orthorhombic Ta3WMo2 (#38), -2.25% uniaxial strain along [010] by PBE -> electronic density of states near the Fermi level (within about 0.2 eV) 0.706 states/eV per atom
monoclinic Sn4NF4Cl (#8) by PET-MAD-S 1.6 (machine-learned potential) (remark: doubtful: it includes the strain energy of another functional's geometry) -> ΔHf -1.50 eV per atom
orthorhombic WNb3Te8 (#44) by rev-vdW-DF2 -> mass per unit volume 7.802 g/cm3, avg. NN distance rNN 2.775 Å, a 3.634 Å, b 27.67 Å, lattice constant c 6.281 Å, Nb-site bond length averaged over the 6 nearest neighbours 2.799 Å
cubic TiPtSi (#216), +1% uniaxial strain along [001] by B3LYP -> calculated Eg (direct) 2.943 eV
InGaTe2, two-dimensional crystal by LDA -> mean 2D Young's modulus 53.12 N/m
LiNbO2 (P63/mmc), +0.5% biaxial strain in the (11-20) plane by HSE06@PBE -> calculated band gap 2.37 eV
WS2, two-dimensional crystal by PBEsol -> WF 5.65 eV
trigonal Ti3Nb3Al2C4 (#156) by PET-MAD-S 1.6 (machine-learned potential) -> average volume per atom 13.0 Å^3/atom
orthorhombic SnSi3Ge4 (#25) by GFN1-xTB (tight binding) (remark: without LO-TO splitting) -> highest phonon wavenumber at q = 0 (without LO–TO splitting) 343 cm⁻¹
Zr2Se3S3, two-dimensional crystal by PBE -> avg. NN distance rNN 2.453 Å, vertical height h between the lowest and highest atoms 6.104 Å, a 3.713 Å, b 5.361 Å, Zr-site bond length averaged over the 8 nearest neighbours 2.727 Å
trigonal In3PAs2 (#156), -1.5% biaxial strain in the (0001) plane by SevenNet-l3i5 (machine-learned potential) -> average volume per atom 28.0 Å^3/atom
K2TaAsO6 (Fm-3m) by PBE -> lowest Γ-point phonon frequency excluding acoustic modes (imaginary reported as negative) 172.8 cm⁻¹
monoclinic ZrTa2NbN4 (#10) by PBEsol -> average volume per atom 10.8 Å^3/atom
rhombohedral Mg3Au3GaSb (#160) by PBE -> average volume per atom 20.8 Å^3/atom
cubic CsKO (#216), -0.8% biaxial strain in the (111) plane by PBE+D3(BJ) -> calculated band gap 1.82 eV
Rb2KGdCl6 (Fm-3m) by PBE+U -> a 11.33 Å
Ag9InSn2 (P-6m2) by PBE -> electronic density of states near the Fermi level (within about 0.4 eV) 0.318 states/eV per atom
CsCl-type CsI (#221) by HSE06@PBE -> calculated band gap 4.94 eV; vs experiment: band gap 6.2 eV
trigonal Cd3S2Se (#164) by r2SCAN -> a 3.911 Å, lattice constant c 9.581 Å, mass per unit volume 6.284 g/cm3, avg. NN distance rNN 2.754 Å
fluorite-type BaCl2 by r2SCAN -> calculated band gap 6.03 eV
HfSi2CGe2 (Imm2) by PBE -> average volume per atom 18.9 Å^3/atom
NiO (R-3m) by rigid-ion Morse (force field) -> average volume per atom 9.2 Å^3/atom; vs experiment: NiO (Fm-3m): volume 9.12 Å³/atom (diffraction)
orthorhombic Si3C2Ge (#44), -3% biaxial strain in the (001) plane by PET-OMat-S (machine-learned potential) -> E_strained − E_unstrained 20.14 meV per atom, mean in-plane stress (negative in compression) -8.227 GPa
TaVO5 (Pnma), -3.6% biaxial strain in the (001) plane by PBEsol -> electron band mass 0.72 m_e
wurtzite InN (P63mc) by LDA (remark: doubtful) -> VRH shear modulus G 54.97 GPa, E_Hill 146.6 GPa, second-order elastic constant C11 227.0 GPa, second-order elastic constant C12 119.7 GPa, second-order elastic constant C13 97.64 GPa, second-order elastic constant C33 239.1 GPa; vs experiment: C12 104 GPa (298 K); InN (P63mc): C11 225 GPa (film, grazing-incidence inelastic x-ray scattering), C13 108 GPa (film, grazing-incidence inelastic x-ray scattering), C33 265 GPa (film, grazing-incidence inelastic x-ray scattering)
orthorhombic Ni7Zn5B3 (#51) by PBE -> net magnetization 0.00 μB/atom
BiSbTe3 (Pmc21), +1.6% biaxial strain in the (001) plane, other dimensions held by PET-OMAD-S+D3(BJ) (machine-learned potential) -> E_strained − E_unstrained 4.419 meV per atom, mean in-plane stress (negative in compression) 1.405 GPa
tetragonal Sr3HfMn2O9 (#99), -2.25% biaxial strain in the (001) plane by HSE06 -> maximum local spin moment 2.833 Bohr magnetons
orthorhombic HfZrN (#65), -2% uniaxial strain along [010] by vdW-DF-cx -> average volume per atom 15.4 Å^3/atom
cubic Pr3CdC (#221) by PBE -> mass per unit volume 7.059 g/cm3, avg. NN distance rNN 2.734 Å, a 5.049 Å, Cd-site bond length averaged over the 12 nearest neighbours 3.570 Å
Sr2MnFeO6 (Fm-3m), at 2.5 GPa by PBE -> maximum local spin moment 2.863 Bohr magnetons
cubic MnPb (#198) by r2SCAN -> net magnetization 1.82 μB/atom